SevenNet-l3i5 (machine-learned potential) gives rhombohedral Mg3Be2Se3Te2 (R3m, No. 160) (at 4 GPa) a volume of 20 Å³ per atom. LDA predicts that monoclinic C10H8 (P21/c, No. 14) (remark: doubtful: it includes the strain energy of another functional's geometry) has a formation energy of 0.0 eV per atom. Experiment gives it a formation enthalpy of 78.53 kJ/mol (298.15 K, combustion calorimetry).